Formula  Symmetry  Case  Functional  Result  experiment
In3Se4  R-3m  -  LDA  density of states within about 0.4 eV of the Fermi level 0.182 states/eV per atom  -
Co₂FeSi  Pm3̄m  -  LDA  density of states within about 0.4 eV of the Fermi level 0.994 states/eV per atom; spin polarisation near the Fermi level -58.14 %; largest spin moment on one atom 2.697 μB  Co2FeSi (L2_1 full Heusler, Fm-3m): ordered moment = 2.6 μB (for Fe, 300 K, XMCD at L2)
Pu₄S₃Se  Pm3̄m  neutral Se vacancy, supercell of 32 atoms  r2SCAN  density of states within about 0.4 eV of the Fermi level 1.232 states/eV per atom; spin polarisation near the Fermi level 75.16 %; net spin moment of the cell 91.5 μB; largest spin moment on one atom 5.119 μB  -
SnSi4C  Cm  neutral Sn vacancy (next to 4 Si), 36-atom cell  PBEsol  density of states within about 0.4 eV of the Fermi level 0.224 states/eV per atom  -
AgAl₁₂Cu₃  Fmmm  -  vdW-DF-cx  density of states within about 0.4 eV of the Fermi level 0.286 states/eV per atom  -
Ge₉Sn  I4̄m2  -  MS2  density of states within about 0.4 eV of the Fermi level 0.037 states/eV per atom  -
Ti8GaC4  I4/m  neutral O interstitial, 26-atom cell  PBEsol  density of states within about 0.4 eV of the Fermi level 0.540 states/eV per atom  -
BaNPt  P4₂/mmc  neutral Pt vacancy, supercell of 24 atoms  AM05  density of states within about 0.4 eV of the Fermi level 0.450 states/eV per atom  -
Ag₂Pd  Pnma  -  WC  density of states within about 0.4 eV of the Fermi level 0.370 states/eV per atom  -
AlAsB₃N₃  Pm  neutral N vacancy (site 1 of 3), supercell of 32 atoms  PBEsol  density of states within about 0.4 eV of the Fermi level 0.133 states/eV per atom  -
Pd2NiSn4  R-3m  -  PBEsol  density of states within about 0.4 eV of the Fermi level 0.382 states/eV per atom  -
Te₄TiZr  P2/m  Li-for-Ti substitution, 1 of 4 replaced  rVV10  density of states within about 0.4 eV of the Fermi level 0.460 states/eV per atom  -
HfN₄Ti₄  I4/m  Pb-for-Ti substitution, 1 of 16 replaced  r2SCAN  density of states within about 0.4 eV of the Fermi level 0.460 states/eV per atom  -
Ag₅AuCaLa₂  Amm2  -  HSE06  density of states within about 0.4 eV of the Fermi level 0.555 states/eV per atom; energy of mixing from CaLa2Ag6 and CaLa2Au6 in the P6/mmm structure -13.28 meV/atom  -
TaWSSe3  Cm  Br substituting for Se (site 1 of 6), 1 in 12  r2SCAN  density of states within about 0.4 eV of the Fermi level 0.230 states/eV per atom  -
Ir₆MoV  P6̄m2  neutral Ir vacancy (site 1 of 2), supercell of 24 atoms  LDA  density of states within about 0.4 eV of the Fermi level 0.596 states/eV per atom  -